compound	symmetry	case	theory	remark	result	observed
Al3GaN4	Pm-3m	at 6 GPa	PET-OMat-S (machine-learned potential)	-	V/N 9 Å3/atom	-
ScGaAl$_2$N$_4$	P$\bar{4}$2m	-	GGA-PBEsol	-	bulk modulus B$_0$ 180 GPa	-
Ge4N4OS	Cm	-1% biaxial strain in the (001) plane	vdW-DF-cx	-	calculated band-gap energy 2.8 eV	-
Mo$_2$SeTe$_3$	P3m1	-0.75% isotropic strain within the (0001) plane	PBE+D3(BJ)	-	V/N 23 Å3/atom	-
CuMnP2O8	P21/m	-	PBE+U	-	cell length a 5.166 Å; b lattice parameter 6.052 Å; unit-cell parameter c 10.13 Å; conventional-cell β 94.10 °	-
Ta$_2$VN$_3$	Pmn2$_1$	-	GGA-PBE	-	density of states within about 0.4 eV of the Fermi energy 0.120 states/eV per atom	-
In$_2$GaSb$_3$	P3m1	-	PET-MAD-S 1.6 (machine-learned potential)	-	heat of formation -0.2 eV per atom	-
Cd$_6$SSe$_2$Te$_3$	C2/m	-	PET-OMat-S (machine-learned potential)	-	heat of formation -0.4 eV per atom	-
GeSiO$_4$	Cc	+1% isotropic strain within the (100) plane	r²SCAN	-	V/N 15 Å3/atom	-
BiSb	P2/c	-1% isotropic strain within the (001) plane	GGA-PBEsol	-	V/N 32 Å3/atom	-
WMoS$_2$Te$_2$	P3m1	at 6 gigapascals	rev-vdW-DF2	-	volumetric strain -9.028 %	-
Bi$_2$Sb$_2$SeS$_2$Te$_3$	-	free-standing 2D crystal	HSEsol	-	calculated band-gap energy 0.9 eV	-
Ga$_3$AlN$_2$P$_2$	Cmm2	+2.4% isotropic strain within the (001) plane	GGA-PBEsol	-	longest N bond length in the first coordination shell 2.072 Å; strain perpendicular to the (001) plane -2.585 %	-
Sn$_2$SSe	Pmn2$_1$	at 4 gigapascals	r2SCAN+rVV10	-	calculated smallest direct gap 1.087 eV	-
HgInGaSe$_4$	Aem2	-	GGA-PBEsol	doubtful: the gap is so narrow that the bands may be inverted	direction-averaged hole mass m$_h$ (harmonic mean) 0.570 m_e	-
Zn$_2$HfSnO$_6$	R3	-	r²SCAN	doubtful	direction-averaged hole mass m$_h$ (harmonic mean) 3.584 m_e	-
GeSi3	P3m1	-	LDA	without LO-TO splitting	highest phonon wavenumber at q = 0 (without LO–TO splitting) 495 cm-1	Si0.75Ge0.25 (diamond-type random alloy, Fd-3m): highest zone-centre phonon = 502 cm⁻¹ (film, 300 K, Raman scattering)
Pd2CoNiO4	P2/m	-	GGA-PBEsol	-	heat of formation -0.8 eV per atom	-
Li$_4$CrNi$_3$O$_8$	R$\bar{3}$m	-	r²SCAN	-	magnetic moment per atom 0.4 μ_B/atom	-
alpha-MoSi$_2$	-	-	PET-OMAD-S (machine-learned potential)	-	heat of formation -0.6 eV per atom	formation enthalpy = -132 kJ/mol, or -0.455 eV/atom (298 K, Knudsen effusion)
LaB$_6$	Pm$\bar{3}$m	under uniaxial strain of +0.75% in the [001] direction	optB88-vdW	-	density of states within about 0.2 eV of the Fermi energy 0.122 states/eV per atom; strain energy 0.817 meV per atom; uniaxial normal stress (compression negative) 3.363 GPa	-
Zr$_3$SnO$_8$	Pm$\bar{3}$m	-	GGA-PBEsol	-	heat of formation -3.0 eV per atom	-
Hf$_3$S$_4$Se$_2$	-	free-standing 2D crystal, uniaxial strain ε$_{yy}$ = -0.5%, y in-plane and ⊥ shortest lattice vector	GGA-PBE	-	direction-averaged hole mass m$_h$ (harmonic mean) 0.224 m_e; strain energy 0.264 meV per atom; σ$_{2D}$ (uniaxial, tensile positive) -0.371 N/m	-
hexagonal CsMgCl$_3$	P6$_3$/mmc	-0.5% isotropic strain within the (0001) plane	PBE0@PBE	-	calculated smallest direct gap 7.236 eV	unstrained CsMgCl3 (P63/mmc): band gap = 8.5 eV